We ran GGA-PBE on Ge1 P4 Si1 Zn2 (I$\bar{4}$) and found that its mean electronic relative permittivity is 11.34 and its long-wavelength refractive index (mean over directions) is 3.368.
We ran PET-MAD-S 1.6 (machine-learned potential) on wurtzite magnesium selenide (P6$_{3}$mc) and found that its bulk modulus is 47 GPa. Experiment gives MgSe (Fm-3m) a bulk modulus of 62.8 GPa (powder, energy-dispersive X-ray diffraction under pressure).
When a (100)-oriented Al3 Au1 La1 surface (I4mm) (film thickness 8.8 Å) is calculated with GGA-PBEsol (remark: doubtful: it includes the strain energy of another functional's geometry), the surface energy is 1.40 J/m².
When a (11$\bar{2}$0)-oriented Al1 Ga4 N3 P2 surface (R3m) (film thickness 3.4 Å) is calculated with r²SCAN (remark: doubtful: it includes the strain energy of another functional's geometry), the surface energy is 0.51 J/m².
When Se4 Sn1 Ta1 (P$\bar{3}$m1) is calculated with r2SCAN+rVV10, the density of states within about 0.4 eV of the Fermi level is 0.291 states/eV per atom.
We ran GGA-PBEsol on $\mathrm{V_{Ga}}^{0}$ (site 2 of 2) in Al1 Ga1 In1 N3 (P3m1) (supercell size: 36 atoms) (remark: doubtful: the moment doesn't fit the electron count, so bands are partly filled on this k-mesh) and found that its net spin moment of the cell is 2.127 μB and its largest spin moment on one atom is 0.536 μB.
We ran GGA-PBE on $\mathrm{Ge_{Zr}}^{0}$ (8-fold site) in Ge1 O8 Zr3 (I$\bar{4}$2m) (supercell size: 24 atoms) and found that its mean outward shift of the defect site's first shell of neighbours is -0.045 Å and its largest shift of a host atom is 0.091 Å.
When a (001)-oriented Mo1 Si6 W2 surface (C222) (film thickness 19.8 Å) is calculated with GGA-PBE, the work function is 4.26 eV.
When Hf2 S8 Ti1 Zr1 (P2/m) is calculated with B3LYP (remark: doubtful: it includes the strain energy of another functional's geometry), the energy of mixing from HfZrS4 and HfTiS4 in the P-3m1 structure is 2.378 meV/atom.
When a (0001) film of Si$_{3}$N$_{4}$ (silicon nitride) (approximately 7 Å thick) is calculated with DFT-LDA, the ionization potential is 6.05 eV.
When a (110)-oriented fluorite-type nickel disilicide surface (film thickness 17.3 Å) is calculated with GGA-PBEsol, the work function is 4.73 eV. Experimentally, NiSi2 (Fm-3m) has a work function of 5.03 eV.
When a (111)-oriented surface of Au (gold) (film thickness 7.0 Å) is calculated with DFT-LDA, the work function is 5.64 eV. As measured, it has a work function of 5.3 eV (single crystal, (111) face).